Simulation summary

- tetragonal CuAgCoBr4 [I-4], uniaxial [110] strain of +3%, laterally clamped: GGA-PBEsol (remark: without LO-TO splitting) highest Γ-point phonon frequency 238 cm^-1
- L12 Ni3Al: MACE-MPA-0 (machine-learned potential) (remark: without LO-TO splitting) highest Γ-point phonon frequency 302 cm^-1
- rhombohedral LaBiO3 [R-3], at 2 gigapascals: r2SCAN meta-GGA (remark: without LO-TO splitting) highest Γ-point phonon frequency 566 cm^-1
- tetragonal Ti4PtAg [P4/mmm]: GGA-PBEsol (remark: without LO-TO splitting) highest Γ-point phonon frequency 318 cm^-1
- zinc-blende BeSe [F-43m]: GGA-PBEsol (remark: without LO-TO splitting) highest Γ-point phonon frequency 512 cm^-1 [experiment: BeSe (F-43m): highest zone-centre phonon = 501 cm⁻¹ (film, Raman scattering)]
- orthorhombic SrCO3 [Imm2]: r2SCAN meta-GGA (remark: without LO-TO splitting) highest Γ-point phonon frequency 1457 cm^-1 [experiment: SrCO3 (Pnma): highest zone-centre phonon = 1546 cm⁻¹ (298 K, Raman spectroscopy)]
- SnCdS2 [P3m1]: GGA-PBEsol (remark: without LO-TO splitting) highest Γ-point phonon frequency 297 cm^-1
- trigonal Mg2STe [P3m1], ε_[0001] = -1%, uniaxial: HSE06 hybrid DFT (remark: without LO-TO splitting) highest Γ-point phonon frequency 371 cm^-1
- cubic NiCu [Pm-3m]: GGA-PBEsol (remark: without LO-TO splitting) highest Γ-point phonon frequency 276 cm^-1
- tetragonal TiAuZn [P4mm]: GGA-PBEsol (remark: without LO-TO splitting) highest Γ-point phonon frequency 236 cm^-1
- tetragonal Ta5V [P4/mmm]: r2SCAN meta-GGA (remark: without LO-TO splitting) highest Γ-point phonon frequency 210 cm^-1
- tetragonal Y3AuZn2 [P4/mmm]: MACE-MPA-0 (machine-learned potential) (remark: without LO-TO splitting) highest Γ-point phonon frequency 132 cm^-1
- orthorhombic Co2N [Pnnm], +2.4% biaxial strain parallel to (001), zero out-of-plane strain: GGA-PBEsol (remark: without LO-TO splitting) highest Γ-point phonon frequency 582 cm^-1
- rhombohedral In3GaAsBi3 [R3m]: GGA-PBEsol (remark: without LO-TO splitting) highest Γ-point phonon frequency 194 cm^-1
- orthorhombic KTe [Pbam]: PET-OMAD-S (machine-learned potential) (remark: without LO-TO splitting) highest Γ-point phonon frequency 149 cm^-1
- ZnInAlS4 [I-4], +3% biaxial strain in the (100) plane, other dimensions held: GGA-PBEsol (remark: without LO-TO splitting) highest Γ-point phonon frequency 421 cm^-1
- rhombohedral PdPt2Bi2 [R-3m]: SevenNet-0 (machine-learned potential) (remark: without LO-TO splitting) highest Γ-point phonon frequency 133 cm^-1
- triclinic AuGaSe2 [P1]: rVV10 (remark: without LO-TO splitting) highest Γ-point phonon frequency 257 cm^-1
- RhIrAl2 [Fm-3m]: PET-OMAD-S (machine-learned potential) (remark: without LO-TO splitting) highest Γ-point phonon frequency 337 cm^-1
- La2BiO2 [I4/mmm], +0.8% biaxial strain in the (001) plane: SevenNet-l3i5 (machine-learned potential) (remark: without LO-TO splitting) highest Γ-point phonon frequency 402 cm^-1
- monoclinic AlIn3P3Sb [Pm], uniaxial [100] strain of +2.4%, laterally clamped: PET-MAD-S 1.6 (machine-learned potential) (remark: without LO-TO splitting) highest Γ-point phonon frequency 399 cm^-1
- monoclinic GaAlS2Se [Cm], +0.5% equibiaxial strain in (100): HSE06 hybrid DFT (remark: without LO-TO splitting) highest Γ-point phonon frequency 499 cm^-1
- rhombohedral In6WO12 [R-3]: r2SCAN meta-GGA (remark: without LO-TO splitting) highest Γ-point phonon frequency 819 cm^-1
- rhombohedral Ba2AgCu [R3m]: r2SCAN meta-GGA (remark: without LO-TO splitting) highest Γ-point phonon frequency 136 cm^-1